In experiments on OsO4 (C2) at ambient pressure, the volume is 16.43 Å³/atom (diffraction). HSE06+D3 gives OsO4 (I-42m) (at 2 GPa) a volume of 15.1 Å³ per atom.

r2SCAN+rVV10 gives PbSrSTe (R3m) a volume of 31.1 Å³ per atom.

PET-OMAD-S (machine-learned potential) gives CoCuAl2 intermetallic (I4/mmm) (+1% uniaxial strain parallel to [110]) an energy relative to the unstrained structure of 0.275 meV per atom and an axial stress under uniaxial loading (tensile positive) of 0.730 GPa.

PBEsol+D3 predicts that RbAuTeSe2 (C2/c) (remark: doubtful: the gap is so narrow that the bands may be inverted) has a CBM effective mass of 0.19 m₀.

MS-PBEl gives Rh8CuNi (P4/mmm) a R at 589 nm of 79.57 %, a refractive index at 589 nm of 2.186, an imaginary part of the refractive index at 589 nm of 5.713, a refractive index at 193 nm of 0.803 and an imaginary part of the refractive index at 193 nm of 2.030.

Experiment gives MgCu2SnS4 (I-42m) a band gap of 1.6 eV. rSCAN gives the magnesium copper tin sulfide MgCu2SnS4 (P-42m) a calculated bandgap energy of 0.50 eV.

N12-SX gives SrAgAl3Ga3 intermetallic (P4mm) ((100) biaxial strain, ε = -1.5%) an electronic density of states near the Fermi level (within about 0.2 eV) of 0.192 states/eV per atom.

r2SCAN predicts that ZrNbMn2Ge2 (P4mm) has a heat of formation of -0.51 eV/atom.